Calculated properties

When GaP0.5As0.5 (alloy, F-43m) is measured, the smallest direct gap is 2.04 eV (polycrystal, 1e+17 carriers per cm³, 300 K, electroreflectance). The (11-20) surface plane of CuPt-ordered AsGa₂P (R3m) (8.0 Å thick layer) was studied in HSE06@PBE, where its theoretical lowest direct band-gap energy E_dir equals 2.178 eV.

The (110) surface plane of HZO (I4₁/a) (5.4 Å thick layer) was studied in vdW-DF-cx, where its theoretical lowest direct band-gap energy E_dir equals 2.837 eV.

The (11-20) surface of SrGaSiH (P3m1) (6.3 Å film) was studied in r2SCAN (remark: doubtful: the gap is so narrow that the bands may be crossed or inverted), where its theoretical lowest direct band-gap energy E_dir equals 0.636 eV.

As measured, bulk BaO (NaCl type, Fm-3m) has a smallest direct gap of 3.98 eV (single crystal, 2 K, direct gap at X point). The (001) surface plane of rock-salt barium oxide (14.0 Å thick layer) was studied in rev-vdW-DF2, where its theoretical lowest direct band-gap energy E_dir equals 1.964 eV.

A (11-20) slab of magnesium zinc selenide MgZnSe₂ (thickness ≈ 8 Å, indexed as {110} in the underlying cubic cell) was studied in HSE06+D3(BJ)-ATM, where its theoretical lowest direct band-gap energy E_dir equals 3.325 eV.

When RuSi (P213) is measured, the band gap is 0.26 eV (electrical transport). FeSi-type ruthenium monosilicide (P2₁3) was studied in SCAN, where its theoretical lowest direct band-gap energy E_dir equals 0.427 eV.

The (11-20) surface plane of strontium cadmium tin hydride SrCdSnH₂ (P3m1) (7.1 Å thick layer) was studied in RPBE, where its theoretical lowest direct band-gap energy E_dir equals 0.773 eV.

The (11-20) surface of Pb2TeS (R-3m) (4.4 Å film) was studied in HSEsol, where its theoretical lowest direct band-gap energy E_dir equals 2.186 eV.

Within HSE06@PBE, a nanosheet of zirconium tin sulfide ZrSn₂S₆ (C2/m) (2 monolayers) is found to have a theoretical lowest direct band-gap energy E_dir of 2.308 eV.

The (0001) surface plane of phenacite-type germanium nitride (4.7 Å thick layer) was studied in HSE06+D3(BJ), where its theoretical lowest direct band-gap energy E_dir equals 1.316 eV.

In experiments on bulk HfO2 (monoclinic, P21/c), the smallest direct gap is 5.61 eV (powder, 300 K, diffuse reflectance). The (100) surface plane of tetragonal hafnia (5.3 Å thick layer) was studied in revPBE, where its theoretical lowest direct band-gap energy E_dir equals 2.557 eV.

Measurements on bulk SnO (P4/nmm) find a smallest direct gap of 2.27 eV. Within LDA, a nanosheet of tin monoxide (Pmn2₁) (1L nanosheet) (remark: doubtful: it relaxed to a cell whose proportions differ from the given one's by over 8%) is found to have a theoretical lowest direct band-gap energy E_dir of 2.704 eV.

Experiment gives Bi2OS2 (P4/nmm) an optical gap of 0.99 eV (from a Tauc plot that assumes a direct transition, at an unstated temperature, by diffuse reflectance, on a powder). A nanosheet of Bi₂OS₂ (P4/nmm) (1L nanosheet) was studied in PBE+D3(BJ), where its theoretical lowest direct band-gap energy E_dir equals 0.956 eV.

The (11-20) surface of Al4P3As (R3m) (3.9 Å film) was studied in HSE06, where its theoretical lowest direct band-gap energy E_dir equals 3.012 eV.

When bulk WS2 (3R, R3m) is measured, the smallest direct gap is 2.06 eV (77 K, A exciton transition energy, exciton binding not added). A sheet of 3R-WS2 (R3m) (2 layers) was studied in LDA+SOC, where its theoretical lowest direct band-gap energy E_dir equals 1.522 eV.

The (10-10) surface of YF3 (P-3m1) (6.8 Å film) was studied in PBEsol, where its theoretical lowest direct band-gap energy E_dir equals 7.316 eV.

In the lab, YN (Fm-3m) shows a smallest direct gap of 1.45 eV (powder, optical absorption edge). rock-salt YN (Fm-3m) was studied in WC (remark: doubtful: the gap is so narrow that the bands may be crossed or inverted), where its theoretical lowest direct band-gap energy E_dir equals 0.525 eV.

In experiments on bulk Sb2Se3 (orthorhombic, Pnma), the smallest direct gap is 1.17 eV (298 K). Within rev-vdW-DF2, a nanosheet of orthorhombic antimony triselenide (Pnma) (2 monolayers) is found to have a theoretical lowest direct band-gap energy E_dir of 0.847 eV.

The (110) surface plane of gallium tantalate (I4₁/amd) (9.1 Å thick layer) was studied in HSE06@PBE, where its theoretical lowest direct band-gap energy E_dir equals 5.125 eV.

Within PBE+D3, Al₂AsP (R3m) is found to have a theoretical lowest direct band-gap energy E_dir of 2.150 eV.

The (11-20) surface plane of magnesium cadmium selenide MgCd₄Se₅ (R3m) (6.5 Å thick layer) was studied in PBEsol+D3, where its theoretical lowest direct band-gap energy E_dir equals 1.784 eV.

Within PBEsol+D3(BJ), a (101) slab of bismuth oxytelluride (~8 Å thick, indexed on the ordered crystal's axes, outermost Bi replaced by La) is found to have a theoretical lowest direct band-gap energy E_dir of 1.369 eV.

Within HSE06@PBE, a nanosheet of As₂Ge₃P₄Si₃ (Cm) (2 monolayers) is found to have a theoretical lowest direct band-gap energy E_dir of 1.760 eV.

The (11-20) surface of GeSi3 (R3m) (5.8 Å film, hydrogen-capped) was studied in HSE06@PBE, where its theoretical lowest direct band-gap energy E_dir equals 2.139 eV.

In experiments on bulk LiNbO3 (R3c), the smallest direct gap is 4.0 eV (single crystal, 298 K, direct transition). Within r2SCAN, the (11-20) surface plane of ferroelectric lithium niobate (R3c) (5.1 Å thick layer) is found to have a theoretical lowest direct band-gap energy E_dir of 4.034 eV.

Experimentally, bulk MgGeO3 (Pbca) has an optical gap of 5.68 eV (polycrystal, 295 K, diffuse reflectance). Within HSE06@PBE, the (001) surface plane of clinoenstatite-type magnesium metagermanate (10.3 Å thick layer) is found to have a theoretical lowest direct band-gap energy E_dir of 3.909 eV.

Within LDA, the (010) surface of Ge2SeTe (Cm) (12.1 Å film) is found to have a theoretical lowest direct band-gap energy E_dir of 0.902 eV.

Within BLYP, the (11-20) surface plane of MgSSe₄Zn₄ (R3m) (8.1 Å thick layer) is found to have a theoretical lowest direct band-gap energy E_dir of 2.330 eV.

The (100) surface of GeSi5 (I-4m2) (3.9 Å film, hydrogen-capped) was studied in PBEsol, where its theoretical lowest direct band-gap energy E_dir equals 2.014 eV.

Within PBE0@PBE, the (010) surface plane of Cd₄S₃Se (Cm) (8.5 Å thick layer) is found to have a theoretical lowest direct band-gap energy E_dir of 3.290 eV.

When BaHfN2 (P4/nmm) is measured, the smallest direct gap is 2.18 eV (298 K, diffuse reflectance). Within HSE06, the barium hafnium nitride BaHfN₂ (R3m) is found to have a theoretical lowest direct band-gap energy E_dir of 3.276 eV.

Within HSE06@PBE, zirconium germanate (I4₁/a) is found to have a theoretical lowest direct band-gap energy E_dir of 6.099 eV.